Benchmark for La4NiCd (F-43m)

### Lattice constant a
| source | value | notes |
|---|---|---|
| measured | 14.274 Å | Guinier powder X-ray diffraction |
| DFT (PBE) | 14.19 Å | calculated |